RuPd3Al4 (space group Im-3m) / a learned potential, quasi-harmonic to first order, on a structure that the potential relaxed and DFT didn't / linear thermal expansion coefficient α_c at 300 K calculated with a machine learning interatomic potential 11.3 ×10⁻⁶ K⁻¹
Rh7 Ti1 (space group Fm-3m) / DFT (PBEsol) / ΔH_f -0.34 eV atom⁻¹
Ca2 H6 Zn1 (space group Fm-3m), gap: own, wavelength: 589, thickness: 500 / DFT (r2SCAN) / computed E_P at the smallest direct gap 0.00 eV
Na1 Nb1 S2 (space group P-6m2) / r2SCAN+rVV10 / volume per atom 17.8 Å^3/atom [lab value: Na1 Nb1 S2 (P63/mmc): volume 17.81 Å³/atom (diffraction)]
Cu1 Ga1 Li1 (space group P63/mmc), wavelength: 250, thickness: 10 / DFT (PBEsol) / minimum plasma energy over polarizations 7.19 eV / ratio of the second-largest to the largest principal plasma energy 0.91 / reflectance R at λ = 250 nm 64 % / −Re(ε)/Im(ε) at a wavelength of 250 nm 1.21 / CIELAB lightness 87 / CIELAB red–green component 10
As2 Se6 Sn1 Tl2 (space group P-3) / rev-vdW-DF2 / D_calc 6.03 g/cm3 / decomposition energy (negative if stable) 1 meV atom⁻¹
Ba2 Sn1 Tl1 (space group P4/mmm) / DFT (r2SCAN) / volume per atom 38.5 Å^3/atom
CsTaSeF4 (space group Ama2) / the Bethe-Salpeter equation (on r2SCAN's bands) / BSE-calculated electron–hole binding energy of the lowest-lying spin-singlet exciton 1.400 eV / first bright exciton energy above S_1 0.000 meV / energy difference ΔE between the first non-dark singlet state and the lowest singlet state 0.000 meV / total oscillator strength of the lowest bright exciton 1.39 per nm³ / oscillator strength of the first bright exciton along its strongest polarization direction 4.2 per nm³ / singlet–triplet exchange splitting of the lowest exciton 137.7 meV